Computed values

| formula | space group | system | lab value | functional | remark | result |
|---|---|---|---|---|---|---|
| GaAlNP | P3m1 | - | - | PET-OMat-S (machine-learned potential) | without LO-TO splitting | maximum zone-center phonon frequency (no LO-TO splitting) 643 cm-1 |
| HfZrS<sub>2</sub>Se<sub>2</sub> | No. 10 | two-dimensional (2D) nanosheet, 2-layer slab | - | PBE+D3(BJ) | - | ⟨d<sub>NN</sub>⟩ 2.584 Å; height difference Δz between the highest and lowest atoms 9.222 Å; mean layer spacing 5.963 Å |
| AlBAs<sub>2</sub>(110) slab | No. 12 | 10.5 Å slab | - | GGA-PBE | - | DOS near E<sub>F</sub> (about ±0.2 eV) 0.327 states/eV per atom |
| ScInGaN<sub>3</sub>(11-20) slab | No. 156 | 6.3 Å slab | - | GGA-PBEsol | - | ⟨d<sub>NN</sub>⟩ 2.034 Å; distance between the top and bottom atomic planes of the slab 4.915 Å; shortest interatomic distance 1.911 Å |
| CdZn<sub>5</sub>S<sub>3</sub>Se<sub>3</sub> | No. 156 | point defect Sb<sub>S</sub> (site 2 of 3), on 1 of 9 sublattice sites | - | HSE | doubtful: a missing or small moment may come from starting with too little spin, or none | theoretical maximum bandgap in the neighbourhood of the Fermi energy 1.704 eV; total magnetic moment per cell 0.000 μ_B; maximum atom-resolved spin moment 0.000 μ_B |
| Pb<sub>2</sub>SnS<sub>3</sub> | No. 11 | - | - | GGA-PBE | - | ΔE<sub>f</sub> -0.51 eV atom⁻¹ |
| BiSb<sub>3</sub> | No. 225 | - | - | revPBE | doubtful: it includes the strain energy of another functional's geometry | mixing energy relative to Sb and Bi in the Im-3m structure 3.521 meV/atom |
| low cristobalite (silica) | - | point defect Sb<sub>Si</sub>, on 1 of 8 sublattice sites | - | GGA-PBEsol | - | total magnetic moment per cell 1 μ_B; maximum atom-resolved spin moment 0.212 μ_B |
| Mn<sub>3</sub>Sn(0001) slab | No. 194 | 6.5 Å slab | - | GGA-PBE | - | net magnetic moment μ 2.49 Bohr magnetons per atom |
| thorium oxyselenide | No. 129 | - | volume 19.10 Å³/atom (diffraction) | r²SCAN | - | average volume per atom 19.2 A^3/atom |
| Zr2IrPdNi4Si8 | Pm | - | - | PET-OMat-S (machine-learned potential) | - | average volume per atom 14.3 A^3/atom |
| AlIn2GaAs3P | Cm | - | - | r²SCAN | - | energy of mixing ΔE<sub>mix</sub> (reference states: AlIn<sub>2</sub>GaAs<sub>4</sub> and AlIn<sub>2</sub>GaP<sub>4</sub>, both in space group P-42m) 4.780 meV/atom |